Crystal	Symmetry	Case	measured	Method	Remark	Result
wurtzite aluminum arsenide	-	$\mathrm{Se_{As}}$ center, site fraction 1/18	-	PBEsol	-	lattice parameter a 4.030 Å; c lattice constant 6.526 Å; doped-site bond distance d$_{avg}$, averaged over the 4 nearest neighbours 2.543 Å; per-atom volume change ΔV/V$_{0}$ 0.158 %
CdZnTe$_{2}$	P3m1	$\mathrm{Ga_{Zn}}$ center (site 3 of 3), site fraction 1/9	-	r2SCAN	-	lattice parameter a 4.489 Å; c lattice constant 22.15 Å; doped-site bond distance d$_{avg}$, averaged over the 4 nearest neighbours 2.821 Å; per-atom volume change ΔV/V$_{0}$ 1.096 %
Li$_{2}$TaNbO$_{6}$	R3	$\mathrm{Mo_{Ta}}$ center, site fraction 1/4	-	PBEsol	-	lattice parameter a 5.132 Å; c lattice constant 13.77 Å; doped-site bond distance d$_{avg}$, averaged over the 6 nearest neighbours 1.956 Å; per-atom volume change ΔV/V$_{0}$ -0.399 %
W$_{4}$Se$_{5}$Te$_{3}$	P3m1	$\mathrm{Bi_{Se}}$ center (site 3 of 5), site fraction 1/15	-	PBE+D3(BJ)	-	lattice parameter a 3.364 Å; c lattice constant 26.41 Å; doped-site bond distance d$_{avg}$, averaged over the 3 nearest neighbours 2.855 Å; per-atom volume change ΔV/V$_{0}$ 1.093 %
hcp Al	P63/mmc	In substituting for Al, 1.39% In	-	r2SCAN	doubtful: the k-mesh, or the interpolation on it, may be too coarse	lattice parameter a 2.832 Å; c lattice constant 4.670 Å; doped-site bond distance d$_{avg}$, averaged over the 12 nearest neighbours 2.925 Å; per-atom volume change ΔV/V$_{0}$ 1.365 %
MgZnF$_{4}$	Cmmm	$\mathrm{Al_{Zn}}$ center, site fraction 1/4	-	PBE	-	lattice parameter a 6.669 Å; unit-cell edge length b 6.742 Å; c lattice constant 3.168 Å; doped-site bond distance d$_{avg}$, averaged over the 6 nearest neighbours 1.865 Å; per-atom volume change ΔV/V$_{0}$ 0.818 %
InP (indium phosphide)	-	$\mathrm{As_{P}}$ center, site fraction 1/16	-	PBE	-	lattice parameter a 5.960 Å; doped-site bond distance d$_{avg}$, averaged over the 4 nearest neighbours 2.645 Å; per-atom volume change ΔV/V$_{0}$ 0.688 %
FePtNi$_{6}$	Fm-3m	-	-	r2SCAN	-	lattice parameter a 7.150 Å
SnGeSSe$_{3}$	P3m1	-	-	PBE+D3(BJ)	-	lattice parameter a 3.679 Å; c lattice constant 11.82 Å
WC-type molybdenum monocarbide	-	$\mathrm{W_{Mo}}$ center, site fraction 1/18	-	PBEsol	-	lattice parameter a 2.893 Å; c lattice constant 2.808 Å; doped-site bond distance d$_{avg}$, averaged over the 6 nearest neighbours 2.181 Å; per-atom volume change ΔV/V$_{0}$ 0.087 %
Mg2OsH6	Fm-3m	Li substituting for Mg, 1 in 16	-	r2SCAN	-	lattice parameter a 6.640 Å; doped-site bond distance d$_{avg}$, averaged over the 12 nearest neighbours 2.333 Å; per-atom volume change ΔV/V$_{0}$ 0.309 %
Ga$_{2}$AlAs$_{3}$	Cm	$\mathrm{Ge_{As}}$ center (next to 1 Al and 3 Ga), doped at 1 in 15, biaxially strained by -1% in the (001) plane	-	PBEsol	-	lattice parameter a 6.997 Å; unit-cell edge length b 11.91 Å; c lattice constant 3.973 Å; doped-site bond distance d$_{avg}$, averaged over the 4 nearest neighbours 2.425 Å; per-atom volume change ΔV/V$_{0}$ 0.291 %
LaYTa$_{2}$O$_{8}$	C2	$\mathrm{Nb_{Ta}}$ center (site 2 of 2), site fraction 1/8	-	PBEsol	-	lattice parameter a 7.064 Å; unit-cell edge length b 11.13 Å; c lattice constant 5.089 Å; doped-site bond distance d$_{avg}$, averaged over the 4 nearest neighbours 1.896 Å; per-atom volume change ΔV/V$_{0}$ 0.039 %
TiO2	Pnma	N substituting for O (2-fold site), 12.5% N	-	PBEsol	-	lattice parameter a 6.032 Å; unit-cell edge length b 3.774 Å; c lattice constant 8.913 Å; doped-site bond distance d$_{avg}$, averaged over the 2 nearest neighbours 1.867 Å; per-atom volume change ΔV/V$_{0}$ 2.140 %
Ge$_{2}$STe	Cm	-	-	PBE	-	lattice parameter a 7.469 Å; unit-cell edge length b 4.030 Å; c lattice constant 6.891 Å
In$_{6}$P$_{5}$As	P1	-	-	PBE	-	lattice parameter a 4.239 Å; unit-cell edge length b 7.346 Å; c lattice constant 11.21 Å
SnSi$_{2}$Ge$_{3}$	I-4m2	$\mathrm{Bi_{Sn}}$ center, site fraction 1/5	-	PBE	-	lattice parameter a 4.121 Å; c lattice constant 17.55 Å; doped-site bond distance d$_{avg}$, averaged over the 4 nearest neighbours 2.745 Å; per-atom volume change ΔV/V$_{0}$ 1.679 %
Ge$_{3}$SiO$_{8}$	R-3	-	-	r2SCAN	-	lattice parameter a 6.508 Å; c lattice constant 8.148 Å
4H-zinc sulfide	P6$_{3}$mc	-	a = 3.82, c = 12.48 Å (4H); ZnS (α, P63mc): density = 4.087 g/cm³	PBE	-	lattice parameter a 3.845 Å; c lattice constant 12.58 Å; mass per unit volume 4.018 g/cm³; average nearest-neighbor distance 2.355 Å; smallest interatomic separation 2.355 Å
HfSSe	-	2D sheet	-	LDA	-	lattice parameter a 3.620 Å; unit-cell edge length b 18.77 Å; thickness between the outermost atoms 3.172 Å
4H-germanium	P6$_{3}$/mmc	-	a = 3.99, c = 13.107 Å (4-layer polytype, powder X-ray diffraction refinement)	PBE	-	lattice parameter a 4.073 Å; c lattice constant 13.35 Å
TaSiC$_{2}$	P6$_{3}$mc	-	-	PBE	-	lattice parameter a 3.239 Å; c lattice constant 21.86 Å
GaAl$_{3}$N$_{4}$	P-43m	$\mathrm{C_{N}}$ center, dopant: C, 12.5%	-	PBEsol	-	lattice parameter a 4.438 Å; doped-site bond distance d$_{avg}$, averaged over the 4 nearest neighbours 1.952 Å; per-atom volume change ΔV/V$_{0}$ 2.112 %
inverse spinel Cd2SnO4	Imma	In substituting for Cd (4-fold site), 1 in 8	-	PBE	-	lattice parameter a 6.543 Å; unit-cell edge length b 6.593 Å; c lattice constant 9.551 Å; doped-site bond distance d$_{avg}$, averaged over the 4 nearest neighbours 2.166 Å; per-atom volume change ΔV/V$_{0}$ 0.339 %